Compound; Symmetry; Case; Theory; Volume [Å³/atom]; observed
La-Fe-Ag compound La2Fe2Ag; Cmmm, no. 65; -; MACE-MPA-0 (machine-learned potential); 22.8; -
La-Au-Cu compound LaAu2Cu2; I4/mmm, no. 139; -; AM05; 19.0; -
In3Ga3P2As4; P3m1; +1.6% biaxial strain in the (11-20) plane; DFT-r2SCAN; 25.2; -
InBr; Pm-3m; -; DFT-HSE06; 31.8; InBr (Cmcm): volume = 32.67 Å³/atom (diffraction)
uranium diarsenide; P4/nmm, no. 129; -; rVV10; 22.1; volume = 21.15 Å³/atom (diffraction)
C6GeSi5; P3m1, no. 156; -; DFT-PBEsol; 10.9; -
tantalum molybdenum oxide Ta2MoO8; Cmm2, no. 35; -; DFT-r2SCAN; 13.9; -
IrNiZn6; Pmm2; -; DFT-PBEsol; 13.0; -